- MoSSe, free-standing 2D crystal, biaxially strained in-plane by +1%: HSE06@PBE (remark: doubtful) ionization energy 5.47 eV
- Ag6As5Ca6P [P-6]: PET-OMat-S (machine-learned potential) formation energy -0.77 eV/atom
- As3Ga2In2Sb [R3m]: r²SCAN lattice constant a 4.242 Å, lattice constant c 41.89 Å
- AsCu4Sb [P4mm], neutral antimony-site vacancy (VSb), 24-site supercell, all Δμ = 0 relative to the elemental phases: PET-OMAD-S (machine-learned potential) formation energy 1.50 eV
- InScO3 [C2/m], (100) surface, 23.0 Å film: GGA-PBEsol surface energy 0.99 J/m2
- CdInSb2Sr [P3m1]: GGA-PBEsol density of states within about 0.4 eV of the Fermi level 0.277 states/eV per atom, elastic constant C11 51.22 GPa, elastic constant C12 56.25 GPa, elastic constant C13 24.88 GPa, elastic constant C33 46.40 GPa, elastic constant C44 24.10 GPa
- GeNi2Si [Pmm2]: GGA-PBEsol transverse speed of sound in a polycrystal 2.444 km/s, elastic Debye temperature 358.1 K
- β-OPb [Pbcm]: MACE-MPA-0+D3(BJ) (machine-learned potential) volume 19.4 Å³/atom; vs experimental value: volume 19.08 Å³/atom (diffraction)